- InBN2 in P3m1, No. 156: HSE06@PBE calculated band gap 1.88 eV
- lanthanum scandate in R-3c, No. 167, pressure: 6 GPa: vdW-DF-cx calculated band gap 4.13 eV; vs observed: LaScO3 (Pnma) at ambient pressure: band gap = 6.0 eV (onset of optical conductivity)
- monoclinic selenium in P2_1/c, No. 14, (001) in-plane biaxial strain of -0.5%: r²SCAN+D3(BJ) calculated band gap 1.48 eV; vs observed: unstrained Se (P21/c): optical gap = 2.2 eV (300 K, optical transmission)
- LaYAl2O6 in R32, No. 155, (0001) in-plane biaxial strain of -0.5%: revPBE calculated band gap 4.46 eV
- Cd2SSe in P4/nmm: HSE06 calculated band gap 0.57 eV
- ordered Sn3PbS0.5Se2.5Te in Pm, No. 6: PBE (remark: doubtful: the k-points may have missed a band edge, or a crossing of bands) calculated band gap 0.80 eV
- SnSSe, two-dimensional (2D) nanosheet: HSE06@PBE calculated band gap 1.70 eV
- V2O5 in P21/c: rev-vdW-DF2 calculated band gap 1.65 eV; vs observed: V2O5 (orthorhombic alpha-V2O5, Pmmn): optical gap = 2.47 eV (powder, UV-Vis absorption)